We ran r2SCAN meta-GGA on trigonal GeTe15Zr9 (space group P3m1, trigonal) and found that its formation energy per atom is -1.0 eV per atom. When rhombohedral indium(III) selenide (In2Se3) (space group R3m, rhombohedral) is calculated with r2SCAN meta-GGA, the formation energy per atom is -0.7 eV per atom. When it is measured, the formation enthalpy is -275.8 kJ/mol (recommended value from an assessment of experiments). When monoclinic Al16LiS16Te8 (space group Cm, monoclinic) is calculated with r2SCAN meta-GGA, the formation energy per atom is -1.0 eV per atom. When trigonal Bi18CIn4NiZr30 (space group P31m, trigonal) is calculated with r2SCAN meta-GGA, the formation energy per atom is -0.5 eV per atom.